Computed values

Within r2SCAN meta-GGA, Sn3SiGe4 [Amm2] (+0.5% biaxial strain in the (100) plane) (remark: without LO-TO splitting) is found to have an ω_max(Γ) of 340 cm-1. Within r2SCAN meta-GGA, CoCuAl [P4/nmm] (remark: without LO-TO splitting) is found to have an ω_max(Γ) of 302 cm-1. Within r2SCAN meta-GGA, TiNiCuAl [F-43m] (-1% biaxial strain in the (001) plane) (remark: without LO-TO splitting) is found to have an ω_max(Γ) of 326 cm-1. TaMoS3Te [P3m1, trigonal] (+2% isotropic strain within the (0001) plane) was studied in rVV10 (remark: without LO-TO splitting), where its ω_max(Γ) equals 401 cm-1. AuSn2 [Pnnm, orthorhombic] (+3% isotropic strain within the (010) plane) was studied in PET-OMat-S (machine-learned potential) (remark: doubtful: it relaxed to a cell whose proportions differ from the given one's by over 8%; without LO-TO splitting), where its ω_max(Γ) equals 140 cm-1. Within EAM (force field), TiCoNiAl [Pmmm, orthorhombic] (remark: without LO-TO splitting) is found to have an ω_max(Γ) of 316 cm-1. Within SevenNet-l3i5 (machine-learned potential), ZrTaIr2 [Pm, monoclinic] (remark: without LO-TO splitting) is found to have an ω_max(Γ) of 183 cm-1. YPt2NiB [P4/mmm] was studied in DFT (PBEsol) (remark: without LO-TO splitting), where its ω_max(Γ) equals 519 cm-1. NbRuNiAl [I-4m2, tetragonal] (under 8 GPa pressure) was studied in PET-OMat-S (machine-learned potential) (remark: without LO-TO splitting), where its ω_max(Γ) equals 345 cm-1. SiGe9 [I-4m2] (+1.6% uniaxial strain along [110], other dimensions held) was studied in Tersoff (force field) (remark: without LO-TO splitting), where its ω_max(Γ) equals 425 cm-1. Within r²SCAN+D3(BJ), V2S5 (vanadium pentasulfide) [P21/m, monoclinic] (remark: without LO-TO splitting) is found to have an ω_max(Γ) of 562 cm-1. Within BEEF-vdW, NiSi (nickel monosilicide) [Pmmn, orthorhombic] (under +3% shear between [010] and [100]) (remark: without LO-TO splitting) is found to have an ω_max(Γ) of 402 cm-1. As measured, NiSi (Pnma) has a highest zone-centre phonon of 398 cm⁻¹ (film, Raman scattering at room temperature). Cd4SnGeO8 [C2/m] (+0.5% biaxial strain in the (010) plane) was studied in r2SCAN meta-GGA (remark: without LO-TO splitting), where its ω_max(Γ) equals 634 cm-1. NbW3CN3 [P3m1, trigonal] was studied in DFT (PBEsol) (remark: without LO-TO splitting), where its ω_max(Γ) equals 703 cm-1. Within DFT (PBEsol), FeOsRhGe [F-43m, cubic] (remark: without LO-TO splitting) is found to have an ω_max(Γ) of 230 cm-1. Ta2Nb2AsP3 [Pmm2, orthorhombic] was studied in DFT (PBEsol) (remark: without LO-TO splitting), where its ω_max(Γ) equals 394 cm-1. Within r2SCAN meta-GGA, FeRhNi4 [Amm2, orthorhombic] (remark: without LO-TO splitting) is found to have an ω_max(Γ) of 273 cm-1. Within r2SCAN meta-GGA, ZnInCd3 [Cm, monoclinic] (constrained to the ZnInGa3 lattice) (remark: without LO-TO splitting) is found to have an ω_max(Γ) of 284 cm-1. Within PET-MAD-S 1.6 (machine-learned potential), AgGa2AsTe2 [I-4m2, tetragonal] (remark: without LO-TO splitting) is found to have an ω_max(Γ) of 244 cm-1. Within DFT (PBEsol), MgZn2O3 [Pmn21, orthorhombic] (remark: without LO-TO splitting) is found to have an ω_max(Γ) of 588 cm-1. Within r2SCAN meta-GGA, LaMn2Sb2 [P-3m1, trigonal] (remark: without LO-TO splitting) is found to have an ω_max(Γ) of 191 cm-1. KNaTa2O6 [Fm-3m, cubic] (-1.5% isotropic strain within the (001) plane) was studied in DFT (PBEsol) (remark: without LO-TO splitting), where its ω_max(Γ) equals 991 cm-1. Within MACE-MPA-0 (machine-learned potential), Er2PdAg [P4/mmm, tetragonal] (remark: without LO-TO splitting) is found to have an ω_max(Γ) of 108 cm-1. Li2NaTaS4 [P-42m] (+4.5% biaxial strain in the (001) plane) was studied in DFT (PBEsol) (remark: without LO-TO splitting), where its ω_max(Γ) equals 434 cm-1. MgMn3SeSTe2 [Pm, monoclinic] was studied in MACE-MPA-0 (machine-learned potential) (remark: not the ground state; without LO-TO splitting), where its ω_max(Γ) equals 292 cm-1. Within DFT-LDA, InGa2AlSb4 [P-42m, tetragonal] (remark: without LO-TO splitting) is found to have an ω_max(Γ) of 316 cm-1. SrCuO2 [Cmcm, orthorhombic] was studied in DFT (PBEsol) (remark: without LO-TO splitting), where its ω_max(Γ) equals 577 cm-1. Experimentally, it has a highest zone-centre phonon of 580 cm⁻¹ (single crystal, polarized far-infrared reflectivity fit). Within PET-OMat-S (machine-learned potential), ZrCu2Ga [Fm-3m, cubic] (remark: without LO-TO splitting) is found to have an ω_max(Γ) of 205 cm-1. Within r2SCAN meta-GGA, Y6AlGaN2 [Fm-3m, cubic] (under +4.5% shear between [110] and [001]) (remark: without LO-TO splitting) is found to have an ω_max(Γ) of 442 cm-1. Within r²SCAN+D3(BJ), CsRbTlInO4 [P2/m, monoclinic] (remark: without LO-TO splitting) is found to have an ω_max(Γ) of 478 cm-1. Within r²SCAN+D3(BJ)-ATM, CsSr2Nb3O10 [P4/mmm] (remark: without LO-TO splitting) is found to have an ω_max(Γ) of 947 cm-1. Within DFT (PBEsol), LiLaS2 [I41/amd] (remark: without LO-TO splitting) is found to have an ω_max(Γ) of 253 cm-1.